DFT results

compound  symmetry  case  method  remark  result  measured
krutaite (copper diselenide)  -  (0 0 1)-oriented surface, 9.0 Å thick  PBE  -  E<sub>vac</sub> − E<sub>F</sub> 5.08 eV  -
SnGeSeTe(1 1 0) surface  P4mm  5.9 Å thick  HSE06@PBE  doubtful: the step to a band edge, which was taken from another method's bands, may not hold here  calculated energy band gap 1.27 eV  -
Zr<sub>3</sub>TiN<sub>4</sub>  R-3m  point defect Hf<sub>Zr</sub> (site 2 of 2), substitution level 1/12  PBE  -  lattice constant a 3.197 Å; c 31.17 Å; average distance from the dopant site to its 6 nearest neighbors 2.243 Å; ΔV<sub>atom</sub>/V<sub>atom</sub> -0.225 %  -
Sb2SeTe2  R3m  sheet, 3 layers  PBE+D3  doubtful  ionization potential 4.20 eV  -
TiSe2  -  Sb substituting for Ti in a sheet, under +3% of biaxial strain in its plane, 8.33% Sb  PBEsol  -  E<sub>vac</sub> − E<sub>F</sub> 5.54 eV  -
KPd<sub>2</sub>O<sub>3</sub>  R-3m  neutral point defect V<sub>Pd</sub> (6-fold site), 24-site supercell, all Δμ = 0 relative to the elemental phases  SevenNet-l3i5 (machine-learned potential)  -  defect formation enthalpy ΔH<sub>f</sub> 2.76 eV  -
Si<sub>2</sub>CGe  P3m1  point defect Sn<sub>Ge</sub>, substitution level 1/9  LDA  doubtful: it includes the strain energy of another functional's geometry  substitution energy 1.49 eV  -
germanium telluride  -  slab cut parallel to the (100) plane, film thickness ~12 Å  rev-vdW-DF2  -  ionization potential 4.52 eV  -
niobium monocarbide(10-10) surface  P6<sub>3</sub>/mmc  10.8 Å thick  r²SCAN  -  calculated energy band gap 0.00 eV  bulk NbC (Fm-3m): band gap 0 eV (a metal, no gap)
3R-LaCuO<sub>2</sub>(11-20) surface  -  5.7 Å thick  PET-MAD-S 1.6 (machine-learned potential)  -  surface energy σ 0.89 J/m^2  -
NaLi<sub>5</sub>Sb<sub>2</sub>  P3m1  -  MACE-MPA-0+D3(BJ) (machine-learned potential)  -  bulk modulus K 32 GPa  -
Ti<sub>2</sub>Si<sub>3</sub>Ge(1 0 0) surface  C2  4.2 Å thick  PBE  -  E<sub>vac</sub> − E<sub>F</sub> 4.23 eV  -
Si3C  P3m1  neutral O interstitial, 36-atom cell  r²SCAN  -  electronic DOS in a window of about ±0.4 eV centered on the Fermi energy 0.182 states/eV per atom  -
δ-hafnium nitride  -  neutral point defect V<sub>N</sub>, simulation box of 32 atoms  PBEsol  -  electronic DOS in a window of about ±0.4 eV centered on the Fermi energy 0.324 states/eV per atom  -
BeZn<sub>4</sub>Se<sub>5</sub>(1 0 0) surface  I-4m2  7.9 Å thick  PBE  -  CBM depth below vacuum 3.70 eV  -
WSeTe  Pnma  two-dimensional structure, 2-layer slab  LDA  -  calculated lowest direct band-gap energy E<sub>dir</sub> 1.136 eV  -
Ni4AuCuSn2  R-3m  neutral Au vacancy, 32-atom cell, from the pure elements  PBEsol  -  defect formation enthalpy ΔH<sub>f</sub> 1.05 eV  -
K<sub>4</sub>SeTe(11-20) surface  R-3m  11.1 Å thick  PBEsol  -  nearest-neighbor distance averaged over all atoms 3.262 Å; slab thickness between the outermost nuclei 8.411 Å; shortest interatomic distance d<sub>min</sub> 3.185 Å  -
monoclinic cobalt monogermanide  -  -  LDA  -  E<sub>form</sub> -0.33 eV/atom  -
HfTaSi  Ima2  -  rev-vdW-DF2  -  calculated energy band gap 0.00 eV  -
Mo<sub>2</sub>CoS<sub>4</sub>(0 0 1) surface  C2/m  16.1 Å thick  PBE  -  E<sub>vac</sub> − E<sub>F</sub> 5.03 eV  -
manganese ditelluride(0 0 1) surface  Pa-3  12.6 Å thick  PBE  -  electronic DOS in a window of about ±0.2 eV centered on the Fermi energy 0.792 states/eV per atom; spin polarization near the Fermi level -61.76 %; maximum local spin moment 3.198 μ_B  -
GaNbS<sub>2</sub>Se<sub>2</sub>  Pm  two-dimensional structure, layer number N = 1  SevenNet-l3i5+D3(BJ) (machine-learned potential)  -  E<sub>form</sub> -0.59 eV/atom  -
InGa<sub>2</sub>Al<sub>2</sub>Sb<sub>5</sub>  R3m  -  PBE  -  lattice constant a 4.458 Å; c 54.59 Å  -
α-bismuth(11-20) surface  -  6.9 Å thick  optB88-vdW  doubtful: it includes the strain energy of another functional's geometry  surface energy σ 0.55 J/m^2  Bi (phase not stated): mean surface energy 0.521 J/m² (512 K, in vacuum or argon)
Hf2N2ClBr  R3m  -  PBE+D3(BJ)  -  harmonic average of the effective mass of holes over crystal directions 1.108 m_e; Voigt–Reuss–Hill shear modulus 25.60 GPa; VRH Young's modulus 66.63 GPa; elastic stiffness coefficient c<sub>11</sub> 182.9 GPa; elastic stiffness coefficient c<sub>12</sub> 85.97 GPa  -
wurtzite InP  P63mc  Ge substituting for P, 25% Ge  SCAN  doubtful  cell spin magnetic moment 0.182 μ_B; maximum local spin moment 0.071 μ_B  -
cubic SrTiO3  Pm-3m  neutral O vacancy, 40-atom cell, from the pure elements  PBE  -  defect formation enthalpy ΔH<sub>f</sub> 5.20 eV  -
In<sub>4</sub>Te<sub>2</sub>SeS  P3m1  neutral point defect In<sub>Se</sub>, simulation box of 32 atoms  PBE+D3(BJ)  -  average outward displacement of the defect's nearest neighbors 0.013 Å; maximum atomic displacement in the host lattice 0.168 Å  -
alpha-cristobalite SiO2  P41212  (100) surface, 5.1 Å film  HSE06@PBE  -  ionization potential 9.89 eV  SiO2 (amorphous): ionisation energy 9.4 eV
SnGe<sub>4</sub>Si  P3m1  -  PBE  -  lowest ω<sub>opt</sub>(Γ) (< 0 if imaginary) 46.49 cm^-1  -
HfMoP(10-10) surface  P-62m  12.0 Å thick  PET-MAD-S 1.6 (machine-learned potential)  -  surface energy σ 2.36 J/m^2  -